{"compound": "hexagonal Ba3K3SbP2", "space_group": "P-62m", "method": "HSE06 hybrid DFT", "theoretical smallest valence-to-conduction band separation at the same k-point [eV]": 1.19, "theoretical SOC-corrected band gap [eV]": 1.18}
{"compound": "tetragonal MnLiSb", "space_group": "P4/nmm", "method": "HSE06 hybrid DFT", "theoretical smallest valence-to-conduction band separation at the same k-point [eV]": 1.52}
{"compound": "triclinic Al4Te3SBr4", "space_group": "P1", "method": "HSE06 hybrid DFT", "theoretical smallest valence-to-conduction band separation at the same k-point [eV]": 4.12}
{"compound": "rhombohedral sodium hexafluoroarsenate (NaAsF6)", "space_group": "R-3", "method": "HSE06 hybrid DFT", "theoretical smallest valence-to-conduction band separation at the same k-point [eV]": 8.41}
{"compound": "hexagonal KGeAs", "space_group": "P6_3mc", "method": "HSE06 hybrid DFT", "theoretical smallest valence-to-conduction band separation at the same k-point [eV]": 0.86}
{"compound": "hexagonal ZnLi6Te4", "space_group": "P6_3mc", "method": "r2SCAN+rVV10", "theoretical smallest valence-to-conduction band separation at the same k-point [eV]": 2.04}
{"compound": "CsScS3", "space_group": "P21/c", "method": "HSE06 hybrid DFT", "theoretical smallest valence-to-conduction band separation at the same k-point [eV]": 3.23}
{"compound": "Cs3Sc3Hf2S10", "space_group": "Cm", "method": "HSE06 hybrid DFT", "theoretical smallest valence-to-conduction band separation at the same k-point [eV]": 3.07, "theoretical SOC-corrected band gap [eV]": 2.57}
{"compound": "trigonal Cd3MnBa2Sb4", "space_group": "P3m1", "method": "HSE06 hybrid DFT", "theoretical smallest valence-to-conduction band separation at the same k-point [eV]": 0.71}
{"compound": "rhombohedral B2AsP", "space_group": "R3m", "method": "HSE06 hybrid DFT", "theoretical smallest valence-to-conduction band separation at the same k-point [eV]": 3.74}
{"compound": "orthorhombic Hf2GeN2I4", "space_group": "Amm2", "method": "HSE06 hybrid DFT", "theoretical smallest valence-to-conduction band separation at the same k-point [eV]": 2.59}
{"compound": "orthorhombic Ti2CaSrO6", "space_group": "Cmcm", "method": "HSE06 hybrid DFT", "theoretical smallest valence-to-conduction band separation at the same k-point [eV]": 3.60}
{"compound": "orthorhombic zinc metavanadate (ZnV2O6)", "space_group": "Amm2", "measured": "ZnV2O6 (C2/m): smallest direct gap 2.6 eV (powder, diffuse reflectance)", "method": "r2SCAN meta-GGA", "theoretical smallest valence-to-conduction band separation at the same k-point [eV]": 1.00}
{"compound": "Cs4K2(O2)3", "space_group": "Immm", "method": "HSE06 hybrid DFT", "theoretical smallest valence-to-conduction band separation at the same k-point [eV]": 3.29}
{"compound": "monoclinic K4P2S6", "space_group": "C2/m", "method": "HSE06 hybrid DFT", "theoretical smallest valence-to-conduction band separation at the same k-point [eV]": 4.18}
{"compound": "m-silver dimolybdate", "measured": "Ag2Mo2O7 (P-1): smallest direct gap 2.71 eV (diffuse reflectance)", "method": "HSE06 hybrid DFT", "theoretical smallest valence-to-conduction band separation at the same k-point [eV]": 3.23}